Calculated properties

We ran r2SCAN+rVV10 on KTe2I8 (C2/m) and found that its volume is 42.2 Å³ per atom. When V2NiGe (P2_1/m) is calculated with r2SCAN, the volume is 12.7 Å³ per atom. When K3Tl3GeBr8 (R-3m) is calculated with r2SCAN+rVV10, the volume is 36.9 Å³ per atom. When MnRhGe (Ima2) is calculated with r2SCAN, the volume is 14.7 Å³ per atom. As measured, it has a volume of 14.71 Å³/atom (diffraction). We ran r2SCAN+rVV10 on Rb4Ce3USe8 (R-3m) and found that its volume is 32.8 Å³ per atom. We ran r2SCAN+rVV10 on C2H2K2N8O5 (Pnna) and found that its volume is 11.8 Å³ per atom. Experiment gives it a volume of 12.18 Å³/atom (153 K, diffraction). When K2PbRh2O6 (C2/m) is calculated with r2SCAN, the volume is 14.7 Å³ per atom. We ran r2SCAN+rVV10 on K2Ba3Br8 (Cmmm) and found that its volume is 37.3 Å³ per atom. We ran r2SCAN+rVV10 on C8H10Cl3PTi (P-1) and found that its volume is 11.7 Å³ per atom. In experiments on C8H10Cl3PTi (P-1), the volume is 12.17 Å³/atom (218 K, diffraction). When KCaCd2F8 (Pmmm) is calculated with r2SCAN, the volume is 14.3 Å³ per atom. We ran r2SCAN on Cs3KHg2H8 (P-3m1) and found that its volume is 22.8 Å³ per atom. When Na3Mn2CrS6 (C2/m) is calculated with r2SCAN, the volume is 18.2 Å³ per atom.